| Crystal | Space group | System | Functional | Remark | Mean atomic volume [Å^3/atom] | expt. |
|---|---|---|---|---|---|---|
| Fe2AsBr | R-3m | - | GGA-PBEsol | doubtful | 17 | - |
| HAsO3 | R-3 | - | PBE+D3(BJ) | - | 9 | - |
| AlBN2 | P3m1 | +4.5% biaxial strain in the (0001) plane | PET-MAD-S 1.6 (machine-learned potential) | - | 9 | - |
| LuInGa2O6 | P-3m1 | - | GGA-PBEsol | - | 12 | - |
| trigonal Te | - | - | PBE+D3(BJ) | - | 32 | volume = 33.94 Å³/atom (diffraction) |
| Li2InPb | Fm-3m | +2% biaxial strain in the (001) plane | PET-MAD-S 1.6 (machine-learned potential) | - | 21 | - |
| orthorhombic GeS | Pnma | - | DFT-LDA | - | 19 | volume = 20.48 Å³/atom (diffraction) |
| Ga3PSb2 | Imm2 | - | GGA-PBE | - | 27 | - |
| fluorite-type AuGa2 | - | - | GGA-PBE | - | 20 | volume = 18.57 Å³/atom (diffraction) |
| Hf3ZrN4 | Cmmm | -1% biaxial strain in the (001) plane | SevenNet-0 (machine-learned potential) | - | 12 | - |
| Fe3Ni2 | Immm | - | GGA-PBE | - | 11 | - |
| PbSiAs2 | R3m | - | DFT-LDA | - | 28 | - |
| Ga3AlAs4 | Pm | +1% biaxial strain parallel to (001) | GFN1-xTB (tight binding) | - | 24 | - |
| Ta2CN | P4/nmm | +3% biaxial strain parallel to (100) | WC | - | 11 | - |
| BaPd2PAs | P4/mmm | +2% biaxial strain parallel to (001) | GGA-PBEsol | - | 21 | - |
| cubic Li3Bi | - | - | SevenNet-0 (machine-learned potential) | - | 19 | - |